magnesium oxide (MgO) by revPBE+D3 (remark: of the electrons alone, at long wavelengths) -> n 1.78, linear birefringence 0.000; vs observed: refractive index 1.74 (at 589 nm)
B2 CsCl, cell and ions relaxed in r2SCAN+rVV10 by r2SCAN+rVV10 with independent particles and HSE06's gap, at long wavelengths -> n 1.69, linear birefringence 0.000; vs observed: refractive index 1.61
herzenbergite (SnS) by r2SCAN+D3 (remark: of the electrons alone, at long wavelengths) -> n 3.51, linear birefringence 0.275; vs observed: SnS (Pnma): refractive index 3.6 (single crystal, doped, infrared reflectivity)
KF (space group Fm-3m) by PBE0 (remark: of the electrons alone, at long wavelengths) -> n 1.37, linear birefringence 0.000; vs observed: refractive index 1.35 (cubic, at 589 nm)